Simulation summary

- In4AlPAs4 (space group Cm), neutral As vacancy (site 2 of 4), 30-atom cell, from the pure elements: r2SCAN meta-GGA (remark: doubtful: it includes the strain energy of another functional's geometry) defect formation energy 3.11 eV
- CoSiV (space group F-43m, cubic): DFT (PBE) calculated band gap 0.56 eV
- α-tungsten disilicide, tin substituting for silicon, 1 in 18: rSCAN density of states within about 0.4 eV of the Fermi level 0.114 states/eV per atom
- GST124 (space group R-3m, rhombohedral), magnesium substituting for antimony, 1 in 8: DFT (PBEsol) (remark: doubtful) substitution energy -1.00 eV
- (0001) corundum-type indium oxide surface, 7.3 Å film: HSE06 hybrid DFT electron affinity 4.68 eV; vs measured: In2O3 (Ia-3): electron affinity = 4.45 eV
- Mo₂Si₈TaW (space group Pmmm, orthorhombic): AM05 density of states within about 0.4 eV of the Fermi level 0.217 states/eV per atom
- (110) calcium hydride surface (space group Fm-3m, cubic), 11.4 Å film: HSE06 hybrid DFT ionization energy 3.44 eV
- hexagonal molybdenum ditelluride, 2D sheet, 3 layers: r²SCAN+rVV10 electron affinity 3.97 eV; vs measured: MoTe2 (P63/mmc): electron affinity = 4.14 eV (film, 5.6 nm, UPS valence edge combined with the Tauc gap)
- SiGe3O8 (space group C2): DFT (PBEsol) hole mass (harmonic mean over directions) 2.829 m_e
- (010) Hg₂Te₃Zn surface (space group Imm2, orthorhombic), 20.6 Å film: r²SCAN+rVV10 ionization energy 5.17 eV
- TaWSSe3 (space group P3m1), neutral Ta-on-W antisite, 24-atom cell, from the pure elements: PBE+D3(BJ) defect formation energy -0.89 eV
- MoSTe (space group Cm, monoclinic), 2D sheet, 1 layer: HSE06@PBE calculated band gap 1.84 eV
- cubic Li3Bi (space group Fm-3m), neutral Bi vacancy, 32-atom cell: PBEsol0 net spin moment of the cell 1 μB, largest spin moment on one atom 0.019 μB
- HSi₃, 2D sheet: DFT (PBEsol) lattice constant a 3.847 Å, height between the outermost atoms 10.02 Å
- Ge₅Sn (space group P3m1, trigonal): DFT (PBE) lattice constant a 4.185 Å, lattice constant c 10.27 Å, density 5.138 g/cm³, mean distance to the nearest neighbour 2.525 Å, shortest distance between two atoms other than H 2.492 Å
- Cu3Au-type Ni₃Pt, neutral boron interstitial, 32-atom cell: DFT (PBE) largest shift of a host atom 0.116 Å